We ran DFT (PBE) on Ga₅Al₃N₈ (space group Cm, monoclinic) (-1.2% biaxial strain in the (001) plane) and found that its volume is 11.1 Å3/atom.
We ran PET-MAD-S 1.6 (machine-learned potential) on AgBiPCl (space group Pmn2₁, orthorhombic) (remark: doubtful: it relaxed to a cell whose proportions differ from the given one's by over 8%) and found that its volume is 24.8 Å3/atom.
When Ta3Nb3C4N2 (space group Pm) (+1.5% uniaxial strain along [001]) is calculated with DFT (PBE), the volume is 12.1 Å3/atom.
When IrCu (space group P4/mmm, tetragonal) is calculated with DFT (PBEsol), the volume is 12.9 Å3/atom.
When Ga4AlP5 (space group Imm2) (-0.5% biaxial strain in the (010) plane) is calculated with DFT (PBE), the volume is 20.7 Å3/atom.
We ran PET-OMat-S (machine-learned potential) on HfVMn (space group Imma, orthorhombic) and found that its volume is 15.2 Å3/atom.
When FeMo (space group Pm3̄m, cubic) is calculated with vdW-DF-cx, the volume is 13.1 Å3/atom.
When Pb₂Si (space group Imm2, orthorhombic) is calculated with MACE-MPA-0 (machine-learned potential), the volume is 33.7 Å3/atom.
When CdZn3S4 (space group P3m1) is calculated with SevenNet-0 (machine-learned potential), the volume is 21.6 Å3/atom.
When Ag₄SnIn (space group R3, rhombohedral) (at 8 GPa) is calculated with DFT (PBE), the volume is 18.3 Å3/atom.
When Li₂TaNbO₆ (space group R3̄, rhombohedral) (-1.2% biaxial strain in the (0001) plane) is calculated with DFT (PBEsol), the volume is 10.4 Å3/atom.
When SmAuGa₃ (space group I4̄m2, tetragonal) is calculated with r2SCAN meta-GGA, the volume is 19.9 Å3/atom.
We ran PET-OMAD-S (machine-learned potential) on Ag₂SeP (space group R3̄m, rhombohedral) (at 2.5 GPa) (remark: doubtful: it relaxed to a cell whose proportions differ from the given one's by over 8%) and found that its volume is 17.8 Å3/atom.
We ran PET-MAD-S 1.6 (machine-learned potential) on MgZnO₂ (space group P4̄m2, tetragonal) (+1% biaxial strain in the (001) plane) and found that its volume is 11.9 Å3/atom.
We ran DFT (PBEsol) on AgScS2 (space group R3m) and found that its volume is 20.0 Å3/atom.
We ran DFT-LDA on tetragonal CsAuBr3 perovskite (space group I4/mmm) and found that its volume is 29.6 Å3/atom.
We ran PBE+D3 on Ag₂In (space group Pmm2, orthorhombic) (-1.2% biaxial strain in the (100) plane) and found that its volume is 19.2 Å3/atom.
When CoRu₃Si₄ (space group Pm, monoclinic) (at 4 GPa) is calculated with PET-OMat-S (machine-learned potential), the volume is 13.0 Å3/atom.
When TaNb₂AsO₁₀ (space group Pm, monoclinic) is calculated with DFT (PBEsol), the volume is 13.2 Å3/atom.
When tau-boride Hf₂Co₂₁B₆ is calculated with DFT (PBE), the volume is 10.1 Å3/atom.
When SnSiGe₂ (space group P4̄m2, tetragonal) (-2% uniaxial strain along [100]) is calculated with rSCAN, the volume is 24.6 Å3/atom.
When GeSn₅O₆ (space group P4mm, tetragonal) is calculated with rev-vdW-DF2, the volume is 17.3 Å3/atom.
We ran PBE+D3(BJ) on As8Te9 (space group R-3m) and found that its volume is 26.1 Å3/atom.
We ran DFT (PBE) on Mg₂Mn₂N (space group P4/mmm, tetragonal) and found that its volume is 14.2 Å3/atom.
When orthorhombic tridymite (SiO2) (space group C2221) is calculated with BKS (force field), the volume is 14.8 Å3/atom. Experimentally, SiO2 (C2221) has a volume of 15.08 Å³/atom (diffraction).
We ran r2SCAN meta-GGA on Cu₂FeSnS₄ (space group Fmm2, orthorhombic) and found that its volume is 19.8 Å3/atom. In the lab, Cu2FeSnS4 (P-42m) shows a volume of 19.84 Å³/atom (diffraction).
We ran r2SCAN meta-GGA on Hf₃Ge₂ (space group P4/mbm, tetragonal) and found that its volume is 18.7 Å3/atom.
When InTe (space group I4/mcm) is calculated with DFT (PBE), the volume is 33.7 Å3/atom. Experiment gives InTe (Fm-3m) a volume of 29.22 Å³/atom (diffraction).
We ran DFT (PBE) on Sr₂HfMnO₆ (space group P4/mmm, tetragonal) (-2% uniaxial strain along [001]) (remark: not the ground state) and found that its volume is 12.7 Å3/atom.
We ran optB88-vdW on WMo₃SeTe₇ (space group Pm, monoclinic) and found that its volume is 26.8 Å3/atom.
When diamond cubic Si (space group Fd-3m) is calculated with DFT-LDA, the volume is 19.6 Å3/atom. Measurements on it find a volume of 20.02 Å³/atom (diffraction).
We ran DFT (PBE) on Zn₂HgSTe₂ (space group P3m1, trigonal) and found that its volume is 28.9 Å3/atom.